formula, symmetry, case, method, remark, result, expt.
monoclinic SnGeBi4Se8, "Cm, no. 8", -, vdW-DF2, -, average volume per atom 32.3 Å³ per atom, -
12R-Ba4ZrRu3O12, -, -, PBEsol, -, average volume per atom 13.7 Å³ per atom, -
monoclinic titanium vanadium oxide TiVO4(0 1 0) slab, "P2_1/m, no. 11", 11.0 Å thick film, SevenNet-l3i5 (machine-learned potential), -, surface energy γ 0.42 J m-2, -
tetragonal strontium copper arsenide SrCu2As2, "P4/nmm, no. 129", -, r2SCAN+SOC, -, calculated electronic band gap 0.00 eV, "SrCu2As2 (I4/mmm): band gap 0 eV (metallic, no gap)"
cubic Au4Al intermetallic, "P2_13, no. 198", "(0 0 1) surface, 6.9 Å thick film", N12, -, work function Φ 4.56 eV, -
alpha-Mg2C3, -, "manganese dopant on a magnesium site, 1 out of 16", r²SCAN, -, net spin magnetic moment per cell 5 Bohr magnetons; largest local spin magnetic moment μ_spin 4.037 Bohr magnetons, -
tetragonal NbNi2 intermetallic, "I4/mmm, no. 139", -, r²SCAN, -, average DOS within approximately ±0.2 eV of the Fermi level 0.494 states/eV per atom; Fermi-surface average of v_F 3.851 10⁵ m/s, -
cubic MnFe2Ga intermetallic, "Fm-3m, no. 225", "(1 1 0) surface, 6.0 Å thick film", PBEsol, not the ground state, work function Φ 4.82 eV, -